Calculated properties

Zr2P2ClBr, nanosheet, biaxially strained in plane by +2%; AM05 (remark: doubtful); ionisation energy 4.26 eV
monoclinic YSc2N3 (space group C2/m); DFT (PBEsol); mean atomic volume 12.2 A^3/atom
tetragonal TiCoAgAl (space group P4mm); EAM (force field) (remark: doubtful: it relaxed to a cell whose proportions differ from the given one's by over 8%; without LO-TO splitting); top zone-centre optical mode 277 cm-1
trigonal ScGe2SbTe5 (space group P3m1); DFT-LDA (remark: doubtful: it includes the strain energy of another functional's geometry); formation energy from the elements -0.39 eV per atom
hexagonal MoSeTe (space group P6_3mc); PBE+D2 (remark: doubtful: it includes the strain energy of another functional's geometry); total energy with respect to the P-6m2-ordered phase -6.447 meV per atom
orthorhombic FeHf2NbO8 (space group Cmm2); DFT (PBEsol) (remark: doubtful); harmonic mean of the directional hole effective masses 1.881 m_e
RuCoSi2 (space group P21); DFT (PBE); total magnetic moment per atom 0.18 Bohr magnetons per atom
monoclinic Zr2TiGeO8 (space group Cm), ε_biax = +3% in the (100) plane; DFT (PBEsol); electron band mass 1.29 m_e
alpha-quartz SiO2, ε_biax = -1% in the (0001) plane; PET-MAD-S 1.6 (machine-learned potential); mean atomic volume 12.4 A^3/atom [experimental value: unstrained SiO2 (P3121): volume = 12.58 Å³/atom (diffraction)]
FeSi-type RuSi (space group P213); DFT (PBEsol); mean atomic volume 12.9 A^3/atom
trigonal SnGeC4 (space group P3m1); DFT (PBEsol); formation energy from the elements 1.16 eV per atom
AuScO2 (space group R-3m); DFT (PBE) (remark: doubtful); ρ 8.019 g/cm³
trigonal In2CO (space group P3m1); DFT-LDA; DOS within ~0.2 eV of E_F 0.189 states/eV per atom; average electron speed at the Fermi level 4.337 10⁵ m/s
hexagonal LiSrP (space group P-62m); DFT (PBE); mean atomic volume 22.8 A^3/atom
BiRuAl2O6 (space group R3); SevenNet-l3i5 (machine-learned potential); G_VRH 72.84 GPa; Young's modulus (Voigt–Reuss–Hill average) 190.2 GPa; elastic constant C11 300.6 GPa; elastic constant C12 151.0 GPa; elastic constant C13 94.74 GPa; elastic constant C33 222.3 GPa
hexagonal In2GaAlO6 (space group P-6m2), under uniaxial strain of -0.8% in the [0001] direction; DFT (PBE) (remark: doubtful); harmonic mean of the directional hole effective masses 1.886 m_e
Hg3SeTe2 (space group P3m1); PBE+D3(BJ); mean atomic volume 33.7 A^3/atom
tetragonal NaLaZr2O6 (space group P4/mmm); DFT (PBEsol); bulk modulus K 168 GPa
TiTaNbAl9 (space group Fmm2), +3% shear strain between [001] and [010]; r2SCAN meta-GGA; mean nearest-neighbour (NN) spacing 2.695 Å; minimum distance from Ta to its nearest neighbors 2.707 Å; longest Ta bond length in the first coordination shell 2.907 Å
Mo4S3Se2Te3 (space group P3m1); r2SCAN meta-GGA (remark: doubtful: it includes the strain energy of another functional's geometry); formation energy from the elements -0.59 eV per atom
WRuSi4 (space group C2/m); PET-MAD-S 1.6 (machine-learned potential); formation energy from the elements -0.22 eV per atom
TlInS2-III, ε_biax = +2% in the (11-20) plane; DFT (PBEsol); perpendicular strain ε_⊥ along the (11-20) normal -1.525 %
tetragonal LiInO2 (space group I4_1/amd); DFT-LDA; mean atomic volume 10.5 A^3/atom
monoclinic BaEuNi4P4 (space group C2/m), ε_biax = +1.2% in the (100) plane; DFT (PBEsol) (remark: doubtful); DOS within ~0.2 eV of E_F 0.866 states/eV per atom; spin polarization around the Fermi energy 18.18 %
Li6CoMnN4 (space group I222), -1.5% biaxial strain in the (001) plane; r2SCAN+rVV10 (remark: doubtful); DOS within ~0.4 eV of E_F 0.389 states/eV per atom
cubic VN (space group F-43m); DFT (PBE); DOS within ~0.2 eV of E_F 1.067 states/eV per atom; average electron speed at the Fermi level 2.292 10⁵ m/s; energy relative to the rock-salt phase 144.2 meV per atom
tetragonal Al2AsSb (space group P-4m2), ε_biax = +2% in the (001) plane; MACE-MPA-0 (machine-learned potential) (remark: without LO-TO splitting); top zone-centre optical mode 301 cm-1
rhombohedral Ba2PCl (space group R-3m); DFT-LDA; mean atomic volume 32.6 A^3/atom [experimental value: volume = 35.15 Å³/atom (diffraction)]
trigonal WTi3SSe7 (space group P3m1); rev-vdW-DF2; mean atomic volume 21.2 A^3/atom
cubic YScAuGa (space group F-43m); PET-OMat-S (machine-learned potential); G_VRH 14.27 GPa; Young's modulus (Voigt–Reuss–Hill average) 40.38 GPa; elastic constant C11 102.6 GPa; elastic constant C12 67.27 GPa; elastic constant C44 12.38 GPa; ν (Hill average) 0.415
PtS2, nanosheet; DFT (PBE); E_vac − E_CBM 4.62 eV
trigonal Ga2AlN3 (space group P3m1); PBE0@PBE; computed energy gap 4.07 eV [experimental value: Ga2AlN3 (alloy, P63mc): band gap = 4.09 eV (film, photoluminescence peak)]